Simulation summary

Calculations on a neutral missing Ga atom (VGa) (6-fold site) in Al1 Ga1 O3 [P1, no. 1] (30-atom host supercell) with PBE yield a M_tot per cell of 2.999 μB and a largest atomic spin magnetic moment of 0.419 μB.

With LDA, we obtain for Zn4SSeTe2 [P-42m] a calculated widest DOS gap near the Fermi level E_F of 0.766 eV and a calculated occupied-unoccupied gap of 0.766 eV.

With PBE+D3(BJ), we obtain for a free-standing 2D crystal of Bi1 Sb1 Te3 [R3m, no. 160] (layer count 1) a cleaving energy of 0.46 J m⁻².

With PBE0, we obtain for PbCl2-type ThS2(0 0 1) (8.6 Å slab) an electron affinity χ of 3.12 eV.

With GFN1-xTB (tight binding), we obtain for zinc-blende SnSi an elastic-constant Debye temperature T_D of 257.2 K.

With AM05, we obtain for cubic BaSnO3 an average volume per atom of 14.2 Å^3/atom. In the lab, BaSnO3 (Pm-3m) shows a volume of 13.87 Å³/atom (diffraction).

With r2SCAN, we obtain for a neutral missing Ge atom (VGe) in Ge1 O4 Si1 [Cmmm, no. 65] (24-atom host supercell) a M_tot per cell of 3.977 μB and a largest atomic spin magnetic moment of 0.584 μB.

With r2SCAN, we obtain for Zn2Sn2As3P [C2] a crystallographic density D_x of 5.268 g/cc, an average nearest-neighbor distance ⟨d_NN⟩ of 2.451 Å, an a-axis lattice constant of 13.02 Å, a lattice constant b of 5.816 Å, a c-axis lattice parameter of 5.803 Å and a lattice angle β of the conventional cell of 116.4 degrees.